DFT results

Within PET-OMat-S (machine-learned potential), ZrAlC2 (P4/mmm, tetragonal) is found to have a ΔHf of 0.0 eV per atom.
macedonite (PbTiO3) was studied in MACE-MPA-0 (machine-learned potential) (remark: doubtful: it relaxed to a cell whose proportions differ from the given one's by over 8%), where its ΔHf equals -2.5 eV per atom. Measurements on it find a formation enthalpy of -1194 kJ/mol, or -2.476 eV/atom (298 K, Kubaschewski's thermochemical tables).
Lu2F3Cl3 (P-6m2, hexagonal) was studied in PBEsol, where its ΔHf equals -2.8 eV per atom.
Within r2SCAN, ordered In0.875Ga0.125P0.125Sb0.875 (Cm, monoclinic) is found to have a ΔHf of -0.2 eV per atom.
MnNiF4 (Cmmm, orthorhombic) was studied in LAK (remark: not the ground state; doubtful: it includes the strain energy of another functional's geometry), where its ΔHf equals -2.8 eV per atom.
ordered HfGe0.5Si0.5O4 (Pmmm, orthorhombic) was studied in SevenNet-l3i5 (machine-learned potential), where its ΔHf equals -2.7 eV per atom.
Ti3NbCo8 (P-4m2) was studied in PET-OMat-S (machine-learned potential), where its ΔHf equals -0.3 eV per atom.
MgGeSi (R3m, rhombohedral) was studied in TPSS (remark: doubtful: it includes the strain energy of another functional's geometry), where its ΔHf equals 0.0 eV per atom.
Within rev-vdW-DF2, Zn2SnTe3 (P3m1) is found to have a ΔHf of -0.3 eV per atom.
La2AlLuO6 (P3m1, trigonal) was studied in revPBE (remark: doubtful: it includes the strain energy of another functional's geometry), where its ΔHf equals -2.9 eV per atom.
Within PBEsol, Al8PAs6Sb (Pmm2) is found to have a ΔHf of -0.4 eV per atom.
Within SevenNet-0+D3(BJ) (machine-learned potential), Mo4Se7Te (Pm) is found to have a ΔHf of -0.7 eV per atom.
Within PBE, Fe6ZnSn (P2/m, monoclinic) is found to have a ΔHf of 0.2 eV per atom.
K4CdAsP (R3m, rhombohedral) was studied in r2SCAN+D3(BJ), where its ΔHf equals -0.5 eV per atom.
Within SevenNet-0 (machine-learned potential), Ta3Hf2C5 (C2/m, monoclinic) is found to have a ΔHf of -0.8 eV per atom.
Ni3S4 (Fd-3m, cubic) was studied in SCAN (remark: doubtful: it includes the strain energy of another functional's geometry), where its ΔHf equals -0.5 eV per atom. Measurements on Ni3S4 (Fd-3m) find a formation enthalpy of -301.2 kJ/mol (298 K).
ReWS2Se2 (P-6m2) was studied in PBE+D3(BJ), where its ΔHf equals -0.5 eV per atom.
Within r2SCAN, AgAuCuSn (P3m1) is found to have a ΔHf of 0.1 eV per atom.
Mo4S3 (R-3m, rhombohedral) was studied in SevenNet-0 (machine-learned potential) (remark: doubtful: it includes the strain energy of another functional's geometry), where its ΔHf equals -0.1 eV per atom.
Within LDA, B20 AuBe is found to have a ΔHf of -0.2 eV per atom.
Within PBE+rVV10L, WMo2VS8 (Imm2, orthorhombic) (remark: doubtful: it includes the strain energy of another functional's geometry) is found to have a ΔHf of -0.9 eV per atom.
Within r2SCAN, MnFeNi6 (Fm-3m, cubic) (remark: doubtful: it includes the strain energy of another functional's geometry) is found to have a ΔHf of -0.2 eV per atom.
chalcopyrite AgGaS2 (I-42d, tetragonal) was studied in LAK (remark: doubtful: it includes the strain energy of another functional's geometry), where its ΔHf equals -0.7 eV per atom. In the lab, it shows a formation enthalpy of -302.8 kJ/mol (298 K, EMF).
AlB3As4 (P-6m2, hexagonal) was studied in r2SCAN+rVV10, where its ΔHf equals 0.6 eV per atom.